Compound  Symmetry  Case  Method  Remark  Computed bandgap energy [eV]  experimental value
ordered Mg0.375Cd0.625  P3m1, no. 156  -3% strain applied along the [1-100] axis  PBEsol  -  0.00  -
ordered W0.5Mo0.5S2  P-6m2, no. 187  +1.5% isotropic strain within the (0001) plane  GFN1-xTB (tight binding)  doubtful: it relaxed to a cell whose proportions differ from the given one's by over 8%  0.64  unstrained W0.5Mo0.5S2 (alloy, P63/mmc): band gap 1.4 eV (photoluminescence at ambient conditions)
orthorhombic cesium lead bromide  Pnma, no. 62  +2% strain applied along the [100] axis  r2SCAN  -  3.33  -
InAg  P-6m2, no. 187  uniaxial ε_[11-20] = +2.25%, ε_⊥ = 0  r2SCAN  -  0.00  -
WNbSe3Te  P3m1, no. 156  biaxially strained by +3% in the (0001) plane, cell otherwise fixed  PBE+D3(BJ)  -  0.00  -
CoIrRuW  Pmmm, no. 47  -0.75% strain applied along the [100] axis  optB88-vdW  -  0.00  -
Mn2Te3  R-3c, no. 167  -0.8% isotropic strain within the (0001) plane  WC  -  0.00  -
Al3As2Sb  Cm, no. 8  -  GW (G₀W₀@PBE)  -  1.67  -
TiSiO4  P63mc  -  PBE  -  3.90  -
Al2Nb3Ti3C4  P3m1, no. 156  -2% strain applied along the [11-20] axis  PBE  -  0.00  -
La2S3  Pnma  +0.5% biaxial strain in the (001) plane  HSE03  -  1.40  unstrained La2S3 (phase not stated): band gap 3.0 eV
NbMo2ReS8  P3m1  +1.5% biaxial strain in the (0001) plane  LDA  -  0.00  -
ordered GaP0.5Sb0.5  R3m, no. 160  -3% isotropic strain within the (0001) plane  PBEsol  -  0.00  -
BiLaLi2S4  C2/m, no. 12  -  PBE0@PBE  -  3.28  -
ordered Sc0.25In0.25Al0.5N  Pm, no. 6  keeping the ScGaAl2N4 lattice  HSE06  -  3.85  -
MgCdS2  R3m  +2% biaxial strain in the (0001) plane  RPBE  -  1.94  -
SrH4O3  Pmc21  -1.6% biaxial strain in the (100) plane  HSE06@PBE  -  6.25  -
RuRhGa2  P4/mmm  -  PBEsol  -  0.00  -
CrWO6  Amm2, no. 38  -  LDA  -  0.98  -
TiHf2C3  Immm, no. 71  -  PBEsol  -  0.00  -
SnPd4N4  P-43m, no. 215  -  PBE  -  0.00  -
PbO  -  sheet  LDA  -  2.46  -
ordered TiSnS3.5Se0.5  P3m1, no. 156  +2.4% strain applied along the [1-100] axis  PBEsol  doubtful: so small a gap may close between the k-points  0.02  -
SnPI  Cm, no. 8  [010]–[001] shear strain: +3.38%  HSE06@PBE  doubtful: the k-points may have missed a band edge, or a crossing of bands  0.97  -
Hg6SSe5  Cm, no. 8  -  PBE0  -  0.42  -
tetragonal lead titanate  -  -  GW (G₀W₀@PBE)  -  3.24  -
erniggliite (Tl2As2SnS6)  -  -  HSE06@PBE  -  1.68  optical gap 1.68 eV (at an unstated temperature, by diffuse reflectance)
NbLaSe4  I41/a, no. 88  -1% isotropic strain within the (001) plane  HSE06@PBE  -  1.79  -
NbTiGe2Si2  F222, no. 22  -  PBE  -  0.00  -
ZrSSe  -  two-dimensional (2D) nanosheet, keeping the PtSSe lattice  HSE06@PBE  -  1.20  -
HfPtS4  P2/m  -  GW (G₀W₀@PBE)  -  1.40  -
ordered HfNiGe0.5Si1.5  Pm, no. 6  +2% strain applied along the [100] axis  PBE  -  0.00  -